At the r2SCAN+rVV10 level, Na2UHf2Te6 (C2/m) shows a magnetic moment of 0.32 μB per atom.
According to r²SCAN, Ba5Si2N6 (C2/m) has a mean Bader basin volume (Ba) of 25.4 Å³, a mean Bader basin volume (Si) of 3.8 Å³ and a mean Bader basin volume (N) of 18.8 Å³.
According to r²SCAN, Nb5Mo4Ru (P4/mmm) has an electrons per atom (filled shells, Nb 4d) of 4.1, a band centre from the Fermi level (filled shells, Nb 4d) of -2.37 eV, an electrons per atom (filled shells, Mo 4d) of 5.2, a band centre from the Fermi level (filled shells, Mo 4d) of -2.11 eV, an electrons per atom (filled shells, Ru 4d) of 7.3 and a band centre from the Fermi level (filled shells, Ru 4d) of -3.07 eV.
At the r²SCAN level, Pd<sub>4</sub>Pt<sub>4</sub>Zn (No. 139) shows a theoretical band gap with spin-orbit coupling of 0.00 eV.
At the r2SCAN+rVV10 level, TlAgI<sub>3</sub> (No. 11) shows a mean Bader charge (Tl) of 0.62 e, a mean Bader charge (Ag) of 0.36 e and a mean Bader charge (I) of -0.33 e.
According to r²SCAN, CaAl<sub>2</sub> (No. 194) has a mean Bader charge (Ca) of 1.29 e and a mean Bader charge (Al) of -0.64 e.
At the r2SCAN+rVV10 level, CsTlGeOSe<sub>2</sub> (No. 12) shows a nearest neighbours (Ge–O) of 1.84 Å, a nearest neighbours (Ge–Se) of 2.29 Å, a nearest neighbours (Tl–Se) of 2.94 Å and a nearest neighbours (Cs–O) of 3.18 Å.
At the r2SCAN+rVV10 level, K<sub>4</sub>OBrCl (No. 63) shows an electron effective mass of 0.46 electron masses.
At the r²SCAN level, Sr<sub>2</sub>Pd<sub>4</sub>Zn<sub>3</sub>Al (No. 115) shows a nearest neighbours (Pd–Al) of 2.54 Å, a nearest neighbours (Pd–Zn) of 2.54 Å and a nearest neighbours (Sr–Zn) of 3.28 Å.
At the r²SCAN level, Ca<sub>5</sub>Au<sub>2</sub>Ga (No. 140) shows a colour CIELAB (L*) of 84, a colour CIELAB (a*) of -1, a colour CIELAB (b*) of -2 and a colour CIELAB (C*) of 2.
At the r2SCAN+rVV10 level, ZnInGaTe2Se2 (C2) shows an elastic constant (C11) of 78.7 GPa, an elastic constant (C12) of 30.2 GPa, an elastic constant (C13) of 13.3 GPa, an elastic constant (C22) of 52.6 GPa, an elastic constant (C23) of 31.2 GPa and an elastic constant (C33) of 61.8 GPa.
At the r²SCAN level, Pt<sub>6</sub>GaBi (No. 123) shows a states at Fermi level with spin-orbit coupling of 0.52 per eV per atom.
At the r²SCAN level, Sr<sub>2</sub>Ir<sub>2</sub>In (No. 15) shows a bulk modulus of 71 GPa.
According to r²SCAN, Gd2HfN3 (P-3m1) has a sizes of spin moments (with spin-orbit coupling, Gd) of 6.87 μB.
According to HSE, CrTh<sub>2</sub>N<sub>3</sub> (No. 71) has a theoretical band gap of 0.00 eV.
At the r2SCAN+rVV10 level, AgIn<sub>5</sub>Se<sub>4</sub>S<sub>4</sub> (No. 111) shows an electron mass (in the ab plane) of 0.17 m_e and an electron mass (along c) of 0.18 m_e.
At the r²SCAN level, LaRh5Si2 (Immm) shows a bulk modulus of 179 GPa.
At the r2SCAN+rVV10 level, RaClF (No. 129) shows a field gradient Vzz (Ra) of 1.75 ×10²¹ V/m², a field gradient's asymmetry (Ra) of 0.00, a field gradient Vzz (Cl) of -1.15 ×10²¹ V/m², a field gradient's asymmetry (Cl) of 0.00, a quadrupole coupling size (Cl) of 2.28 MHz and a highest NQR line (Cl) of 1.14 MHz.
According to r2SCAN with spin–orbit coupling, Cs<sub>3</sub>Zr<sub>2</sub>P<sub>5</sub>S<sub>18</sub> (No. 9) has a valence spin splitting of 0.00 meV and a conduction spin splitting of 0.00 meV.
In the lab, AlPO4 (P3221) shows an electronic permittivity of 2.32 (in the basal plane, optical value quoted from Weber's handbook). In the lab, AlPO4 (berlinite, P3121) shows a refractive index of 1.524 (mean of ordinary and extraordinary indices, wavelength not clearly stated). According to r2SCAN shifted to the HSE06 gap, moganite-type AlPO<sub>4</sub> has a refractive index at long wavelengths of 1.52, an electronic permittivity of 2.30, a refractive index at 589 nm of 1.53, a birefringence at long wavelengths of 0.003, a birefringence at 589 nm of 0.003 and a Abbe number of 91.
At the r²SCAN level, Hf<sub>2</sub>CTe (No. 160) shows a bulk modulus of 150 GPa.
According to r2SCAN+rVV10, K3AgS2 (R-3c) has a gap slope with pressure of 125 meV/GPa, a theoretical gap slope with log volume of -2.81 eV, a theoretical least direct gap slope with log volume of -2.57 eV and a hydrostatic bulk modulus of 22.5 GPa.
According to r2SCAN+rVV10, Au2HfTe3 (C2/m) has a gap slope with pressure of -35.6 meV/GPa, a theoretical gap slope with log volume of 1.69 eV, a theoretical least direct gap slope with log volume of 1.59 eV and a hydrostatic bulk modulus of 47.3 GPa.
According to r²SCAN, USF (P4/nmm) has a nearest neighbours (U–F) of 2.58 Å and a nearest neighbours (U–S) of 2.89 Å.